First-principles data

[HSE06 hybrid DFT] NiFe3O6 (Cmmm) (remark: not the ground state): calculated band gap = 0.00 eV
[DFT (PBEsol)] Hf3NbC3N (Amm2): density of states within about 0.2 eV of the Fermi level = 0.268 states/eV per atom
[r2SCAN+rVV10] Ni12AlSb3 (P4/mmm): calculated band gap = 0.00 eV
[r2SCAN+rVV10] InSc3STe5 (Cm): formation energy = -1.26 eV per atom
[DFT (PBEsol)] GaAlBAs3 (Cm), on the lattice of GaAlBP3: bulk modulus = 147 GPa
[SCAN+rVV10] Zr3Sc3Rh4In6 (Amm2), at 16 GPa: volume = 17.6 Å³ per atom
[HSE06+D3] XeF2 (I4/mmm), under uniaxial strain of +0.75% in the [001] direction: lattice constant a = 4.388 Å, lattice constant c = 7.204 Å, density = 4.053 g/cm³, mean distance to the nearest neighbour = 1.995 Å, shortest distance from F to its first shell of neighbours = 1.995 Å, longest distance from F to its first shell of neighbours = 1.995 Å [observed: unstrained XeF2 (I4/mmm): a = 4.315, c = 6.99 Å (diffraction); unstrained XeF2 (solid, I4/mmm): density 4300 kg/m³ (298 K)]
[HLE17] TaNb2Cr2N5 (Imm2): net magnetic moment = 0.64 μB per atom
[r2SCAN+rVV10] Mn3Sn (Fm-3m) (remark: not the ground state): density of states within about 0.2 eV of the Fermi level = 0.776 states/eV per atom, mean Fermi velocity = 3.877 10⁵ m/s, spin polarisation near the Fermi level = -53.92 %, largest spin moment on one atom = 3.924 μB [observed: Mn3Sn (hexagonal, AB-stacked breathing kagome, P63/mmc): ordered moment 3 μB (for Mn, neutron diffraction)]
[DFT (PBEsol)] Ti4ZrFe5 (P4/mmm), at 6 GPa: volume = 12.6 Å³ per atom
[r2SCAN meta-GGA] Ag2BiGaSe4 (P1), P1 atomic arrangement: density = 7.437 g/cm³, mean distance to the nearest neighbour = 2.691 Å, lattice constant a = 6.835 Å, lattice constant b = 8.010 Å, lattice constant c = 8.032 Å
[r2SCAN meta-GGA] Hf6RhPb2 (P-62m): volume = 21.5 Å³ per atom